{"formula": "Y5Ge3", "sg": "P6_3/mcm", "xc": "r2SCAN, from the Fermi surface", "mean plasma frequency [eV]": 1.64}
{"formula": "nickel carbodiimide", "sg": "P6_3/mmc", "xc": "DFT-r2SCAN", "net moment [μB per atom]": 0.00}
{"formula": "PdAu", "sg": "I4_1/amd", "xc": "DFT-r2SCAN", "resistivity at 300 K [μΩ cm]": 3.6, "experimental value": "PdAu (alloy, Fm-3m): resistivity = 23.53 μΩ cm (293 K, recommended value from a critical evaluation of measurements)"}
{"formula": "PdAu2", "sg": "I4/mmm", "xc": "linear response in PBEsol", "electron-phonon coupling λ": 0.11}
{"formula": "BaLaNi3As3O", "sg": "P4/nmm", "xc": "DFT-r2SCAN", "spin polarisation of the current, negative for the minority spin [%]": 0.0, "lowest plasma frequency of any direction [eV]": 0.40, "highest plasma frequency of any direction [eV]": 4.90, "resistivity times mean free path [10⁻¹⁶ Ω m²]": 14.6, "resistivity times mean free path, along the best axis [10⁻¹⁶ Ω m²]": 9.8, "root-mean-square Fermi velocity [10⁵ m/s]": 4.64}
{"formula": "Ba3Cd", "sg": "Cmcm", "xc": "DFT-r2SCAN", "net moment [μB per atom]": 0.20}
{"formula": "BaPb2P2", "sg": "R-3m", "xc": "DFT-r2SCAN", "energy of formation [eV per atom]": -0.64}
{"formula": "LiBO2", "sg": "I-42d", "xc": "DFT-PBEsol", "volume [Å³ per atom]": 7.2, "experimental value": "LiBO2 (P21/c): volume = 9.26 Å³/atom (diffraction)"}
{"formula": "ThSiSe", "sg": "I4/mmm", "xc": "r2SCAN+rVV10", "density [g/cm³]": 8.01, "cohesive energy [eV/atom]": 6.02, "states at Fermi level [per eV per atom]": 0.14, "experimental value": "ThSiSe (tetragonal, P4/nmm): density = 7.99 g/cm³ (X-ray density)"}
{"formula": "Dy2Pt4Ga3", "sg": "R-3m", "xc": "DFT-r2SCAN", "density [g/cm³]": 12.53, "energy above competing phases [meV/atom]": 71, "states at Fermi level [per eV per atom]": 0.65}
{"formula": "RbTaB2O6", "sg": "Ima2", "xc": "DFT-r2SCAN", "net moment [μB per atom]": 0.00}
{"formula": "Ba2PtH4", "sg": "P-6m2", "xc": "r2SCAN+rVV10", "volume [Å³ per atom]": 19.5}
{"formula": "KLiBeH4", "sg": "P63", "xc": "DFT-HSE06", "calculated band gap [eV]": 6.40}
{"formula": "CsCl-type LiPb", "xc": "DFT-r2SCAN", "bulk modulus [GPa]": 35}
{"formula": "Tl2Sn3Se3Cl2", "sg": "Imm2", "xc": "rev-vdW-DF2", "density [g/cm³]": 6.14}
{"formula": "WI2F6", "sg": "Fmmm", "xc": "optB86b-vdW", "volume [Å³ per atom]": 21.2}
{"formula": "aluminum oxyhydroxide", "sg": "Pmn2_1", "xc": "DFT-r2SCAN", "calculated least direct gap [eV]": 6.85}
{"formula": "SrCa3Bi4", "sg": "Pm-3m", "xc": "DFT-r2SCAN", "net moment [μB per atom]": 0.00}
{"formula": "NaPbLaCl6", "sg": "P3", "xc": "r2SCAN+rVV10", "volume [Å³ per atom]": 24.3}
{"formula": "PtCuIn3Sn", "sg": "R3m", "xc": "r2SCAN+rVV10", "net moment [μB per atom]": 0.00}
{"formula": "SrHgC4", "sg": "P6/mmm", "xc": "r2SCAN+rVV10", "volume [Å³ per atom]": 15.6}
{"formula": "SrInGaP2", "sg": "P6_3mc", "xc": "DFT-r2SCAN", "mean electron mass [electron masses]": 0.17}
{"formula": "Na2CdSnS4", "sg": "Pc", "xc": "DFT-r2SCAN", "energy of formation [eV per atom]": -0.95}
{"formula": "Be2SnF6", "sg": "Cmmm", "xc": "r2SCAN+rVV10, calibrated", "isomer shift of ¹¹⁹Sn [mm/s]": 1.85}
{"formula": "TlPb2Nb3O10", "sg": "Pmc2_1", "xc": "G0W0@r2SCAN", "calculated excess of the least direct gap over the band gap by G0W0, before the exciton [eV]": 0.58}
{"formula": "RbPN2", "sg": "Cmce", "xc": "DFT-r2SCAN", "energy of formation [eV per atom]": -0.69}
{"formula": "PdPtTe2", "sg": "R3m", "xc": "r2SCAN+rVV10", "spin polarisation of the current, negative for the minority spin [%]": 0.0, "root-mean-square Fermi velocity [10⁵ m/s]": 8.51, "lowest plasma frequency of any direction [eV]": 4.94, "resistivity times mean free path [10⁻¹⁶ Ω m²]": 11.3, "resistivity times mean free path, along the best axis [10⁻¹⁶ Ω m²]": 9.7, "resistivity times mean free path, along the worst axis [10⁻¹⁶ Ω m²]": 17.0}
{"formula": "Cs2RbBiF6", "sg": "Fm-3m", "xc": "DFT-r2SCAN", "volume [Å³ per atom]": 23.6, "experimental value": "volume = 22.96 Å³/atom (diffraction)"}
{"formula": "LaAcO3", "sg": "P3m1", "xc": "r2SCAN, harmonic", "lowest optical phonon at Γ (negative if imaginary) by r2SCAN [cm⁻¹]": 90, "highest phonon at Γ without the LO shift by r2SCAN [cm⁻¹]": 443, "lowest phonon among the waves that double the cell (negative if imaginary) by r2SCAN [cm⁻¹]": 52, "most imaginary phonon (negative, or 0 if there is none) by r2SCAN [cm⁻¹]": 0, "top of the phonon spectrum by r2SCAN [cm⁻¹]": 536, "mean phonon frequency by r2SCAN [cm⁻¹]": 241}
{"formula": "SrAu2", "sg": "P6/mmm", "xc": "r2SCAN+rVV10, from the optical spectrum", "plasma energy of the free electrons [eV]": 5.30}
{"formula": "YbAu", "sg": "Pm-3m", "xc": "PBEsol, Reuss's bound at 300 K", "Reuss bulk modulus at 300 K by PBEsol [GPa]": 71.4}
{"formula": "ammonium bromide", "sg": "P-43m", "xc": "r2SCAN+rVV10", "density [g/cm³]": 2.57, "energy above competing phases [meV/atom]": -97, "cohesive energy [eV/atom]": 3.20, "experimental value": "NH4Br (cubic, Pm-3m): density = 2429 kg/m³ (298 K)"}